Calculated properties

calcium yttrium scandium telluride (Ca₄YScTe₆) in C2/m
functional: DFT-HSE06
volume per atom: 30.1 Å3/atom

niobium selenide (Nb₂Se₅) in C2/c
functional: DFT-PBEsol
volume per atom: 22.9 Å3/atom

zinc-blende HgSe, (111) biaxial strain, ε = -1%
functional: DFT-r2SCAN
volume per atom: 29.4 Å3/atom
experiment: unstrained HgSe (F-43m): volume 27.98 Å³/atom (diffraction)

MoS₃Se₅W₃ in P3m1, pressure: 3 GPa
functional: HSE06+D3(BJ)
volume per atom: 17.4 Å3/atom

AsCa₂K₂P in P4mm
functional: DFT-HSE06
volume per atom: 32.5 Å3/atom

intermetallic HfAgZn₄ in P4/mmm
functional: DFT-PBEsol
volume per atom: 15.4 Å3/atom

intermetallic Cu₃Au₂Sn in C2/m, (010) biaxial strain, ε = -1%
functional: PET-OMAD-S (machine-learned potential)
volume per atom: 15.2 Å3/atom

GePb₅Sn₂ in Pm, (001) biaxial strain, ε = +4.5%
functional: HSE03
volume per atom: 40.3 Å3/atom

intermetallic IrCu in Pm3̄m
functional: DFT-PBEsol
volume per atom: 12.7 Å3/atom

Co3NiSi8 in Pm-3m, +3% biaxial strain in the (110) plane
functional: PET-OMAD-S (machine-learned potential)
volume per atom: 13.0 Å3/atom

NbSe2IBr in P-1
functional: rev-vdW-DF2
volume per atom: 28.5 Å3/atom

AlAs₄B₃ in R3m
functional: PET-MAD-S 1.6 (machine-learned potential)
volume per atom: 15.8 Å3/atom

Cu3Au-type InPt₃, +1.5% [111] uniaxial strain
functional: DFT-PBEsol
volume per atom: 16.0 Å3/atom
experiment: unstrained InPt3 (Pm-3m): volume 15.86 Å³/atom (diffraction)

intermetallic Nb₂MoRh in Fm3̄m
functional: MS2
volume per atom: 16.3 Å3/atom

strontium manganese phosphide (SrMn₂P₂) in P3̄m1
functional: DFT-r2SCAN
remark: doubtful: it relaxed to a cell whose proportions differ from the given one's by over 8%
volume per atom: 22.1 Å3/atom

rubidium gold bromide (Rb₄AuBr₃) in Cmmm
functional: DFT-r2SCAN
volume per atom: 41.7 Å3/atom

silver cadmium lead telluride (Ag₂CdPbTe₄) in I4̄2m
functional: HSEsol
volume per atom: 33.4 Å3/atom

strontium calcium beryllium phosphide (SrCaBeP₂) in Cmc2₁
functional: PET-MAD-S 1.6 (machine-learned potential)
volume per atom: 21.8 Å3/atom

thallium sodium copper oxide (TlNa₂CuO₂) in I4mm
functional: DFT-PBEsol
volume per atom: 16.1 Å3/atom

cesium potassium sulfide (CsKS) in R3̄m
functional: DFT (LDA)
volume per atom: 35.6 Å3/atom

rubidium silver gold sulfide (RbAg₂AuS₂) in C2/m, (010) biaxial strain, ε = +0.8%
functional: r2SCAN+rVV10
volume per atom: 26.7 Å3/atom

manganese zinc selenide (MnZn₃Se₄) in P4̄3m
functional: MACE-MPA-0 (machine-learned potential)
volume per atom: 25.2 Å3/atom

indium aluminum phosphide (In₄Al₃P₇) in R3m
functional: DFT-r2SCAN
volume per atom: 23.4 Å3/atom

Ge₃Hf₃N₈ in R3̄m, (112̄0) biaxial strain, ε = +3%
functional: r2SCAN+D3(BJ)-ATM
volume per atom: 12.0 Å3/atom